Simulation summary

(001)-oriented tetragonal Cs2Zn5O6 surface in P-4m2, tetragonal
functional: r2SCAN+rVV10
VBM depth below vacuum: 4.0 eV

c-trizirconium tetranitride
functional: DFT (r2SCAN)
mean atomic volume: 11 Å^3/atom
experiment: volume 10.94 Å³/atom (diffraction)

orthorhombic CsBa4Pt5 in Cmcm, orthorhombic
functional: DFT (PBE)
calculated density: 8.55 g/cm3
E_hull (compound itself excluded from the hull): 51 meV/atom
energy of cohesion: 4.25 eV/atom
N(EF): 0.30 per eV per atom

hexagonal rhenium diboride (ReB2) in P63/mmc, hexagonal
functional: DFT (r2SCAN)
calculated density: 12.95 g/cm3
energy of cohesion: 6.75 eV/atom
N(EF): 0.338 per eV per atom
experiment: ReB2 (hexagonal, P63/mmc): density 12.68 g/cm³ (theoretical density)

Si: the Si(001) surface with 6 O added, structure daa12c
functional: our DFT code (PBEsol)
energy difference ΔE with respect to the starting configuration: -0.37 eV

CuGaO2 with Mg and Ag doping levels of 10^20.45 and 10^20.5 cm⁻³ (growth conditions: 950 °C, anion share 1, copper share 1)
functional: our DFT code (r2SCAN)
log10 of the free hole concentration p in cm⁻³: 19.93
common logarithm of the solubility per cubic centimeter: 21.46
supersaturation in energy terms: -0.119 eV

monoclinic Th(NH2)N in P21/c, monoclinic
functional: r2SCAN+rVV10
net spin moment: 0.0 μB/atom

AcTlSi in Imma, (015) surface
functional: DFT (r2SCAN)
workfunction: 3.6 eV

tetragonal Ir6P in P4/mmm, tetragonal
functional: DFT (PBE)
calculated density: 19.23 g/cm3
E_hull (compound itself excluded from the hull): 136 meV/atom
energy of cohesion: 6.82 eV/atom
N(EF): 1.01 per eV per atom

cubic Pa3Sb in Pm-3m, cubic
functional: DFT (PBE)
mean atomic volume: 24 Å^3/atom

tetragonal Th2ZnP2O2 in P-4m2, tetragonal
functional: the learned potential PET-MAD, at its own relaxed structure and not DFT's
MLIP-relaxed volume: 18.10 Å^3/atom
ML-potential energy of formation for structures optimised with the same potential: -2.414 eV/atom
MLIP energy above competing phases (MLIP-relaxed structures): -41 meV/atom

tetragonal UScSi in P4/nmm, tetragonal
functional: DFT (r2SCAN)
remark: the magnetic order is undecided
magnetic energy difference ΔE = E_other − EFM (lowest-energy other order): -2 meV per magnetic atom

Cs2LiScBr6 in R-3m, ion: Bi3+
functional: r2SCAN with spin-orbit coupling, ΔSCF scaled to measurement
position of the A absorption band of Bi³⁺: 3.26 eV

zinc-doped GaSb with a dopant concentration of 10^20.05 cm⁻³, annealed at 400 °C after growth at 700 °C, an anion share of 0.6 and a hydrogen partial pressure of 10^−1 bar
functional: HSE (33% exact exchange) defect energies in mass action
log10 of the free hole concentration p in cm⁻³: 20.05
log10 of the compensating charge concentration in cm⁻³: 16.21
common logarithm of the solubility per cubic centimeter: 20.54
supersaturation in energy terms: -0.319 eV

rhombohedral RbYO2 in R-3m, rhombohedral
functional: hybrid DFT (HSE06)
computed Eg (direct): 5.34 eV

hexagonal WPt2 in P63/mmc, hexagonal, NM calculation
functional: DFT (r2SCAN)
calculated density: 20.56 g/cm3
energy of cohesion: 6.60 eV/atom
N(EF): 1.113 per eV per atom

hexagonal Ti2HgN in P63/mmc, hexagonal
functional: DFT (r2SCAN)
mean atomic volume: 14 Å^3/atom

(13-41)-oriented rhombohedral BaNi12B6 surface in R-3m, rhombohedral, NM calculation
functional: DFT (r2SCAN)
workfunction: 4.4 eV

GaIn3P4/Ge with a cation-terminated interface at +1% strain
functional: VASP (LAK)
remark: positive if it keeps its carrier in the second material
valence band offset (VBO): 1.09 eV
conduction band offset (CBO): 0.188 eV

delafossite AuAlO2 in R-3m, rhombohedral
functional: DFT (r2SCAN)
computed bandgap: 0.9 eV

monoclinic Gd3Y2Pt2Pb in C2/m, monoclinic
functional: DFT (r2SCAN)
remark: the magnetic order is undecided
maximum local magnetic moment: 7.30 μB
magnetic polarization J: 0.00 T
absolute value of the spin polarization at EF: 0.0 %
magnetic energy difference ΔE = E_other − EFM (lowest-energy other order): -3 meV per magnetic atom

Sb in a dilute Cu–Sb alloy at 320 °C and −1.5 GPa
functional: VASP (PBE)
remark: positive pressure is hydrostatic tension
energy barrier for exchange: 0.447 eV
Ω_rel of the solute: 12.3 Å3
attempt frequency ν0: 3.14 THz
base-10 logarithm of the solute diffusivity D in cm²/s: -14.62

NV⁻ colour centre in diamond strained by (+0.1, +0.1, 0)% with one back-position Si atom, 0.53% carbon-13 and 10% silicon-29
functional: r2SCAN broken-symmetry total energies
E(S=0) − E(S=1): 0.25 eV

potassium-doped Cu2O with a dopant concentration of 10^16.1 cm⁻³, annealed at 650 °C after growth at 1100 °C, an anion share of 1 and a hydrogen partial pressure of 10^−2 bar
functional: VASP (PBEsol)
remark: hydrogen from H2 or its compound with the anion, whichever gives it the lower chemical potential
log10 of the free hole concentration p in cm⁻³: 20.81
EA − EV: 0.145 eV

(001)-oriented I-copper tungsten sulfide surface
functional: r2SCAN+rVV10
γ_surf: 0.2 J m⁻²

(001)-oriented tetragonal Fe2AlSi3 surface in P4/nmm, tetragonal
functional: RPBE
remark: on (001), nearest to Al
activation barrier Ea for dissociating gaseous H2 on the surface, calculated with the RPBE functional: 0.06 eV
RPBE transition-state energy for H2 dissociation: 0.06 eV

cubic Yb3PtN in Pm-3m, cubic
functional: r2SCAN+rVV10
calculated density: 12.26 g/cm3
E_hull (compound itself excluded from the hull): 129 meV/atom
energy of cohesion: 4.66 eV/atom
N(EF): 1.90 per eV per atom

STF-type SiO2 at 284 K and 2.2 bar
functional: PBE-D3(BJ)
ΔE vs. quartz: 10.8 kJ/mol per T

3-fold coordinated VO with neighboring Ta and La in HfO2 for Δμ(O) = −1 eV
functional: our DFT code (r2SCAN, Freysoldt)
trap depth of the first electron: 1.78 eV
optical ionization energy of the first trapped electron: 2.97 eV
effective electron correlation energy U: 0.428 eV
binding energy Eb: 1.36 eV

(110)-oriented cubic Sc3InO surface in Pm-3m, cubic
functional: DFT (r2SCAN)
γ_surf: 1.4 J m⁻²

rhombohedral SrYTe2 in R-3m, rhombohedral
functional: DFT (PBE)
mean atomic volume: 33 Å^3/atom

cubic calcium indium oxide (CaIn2O4) in Fd-3m, cubic
functional: DFT (r2SCAN)
calculated density: 5.55 g/cm3
E_hull (compound itself excluded from the hull): 16 meV/atom
energy of cohesion: 4.85 eV/atom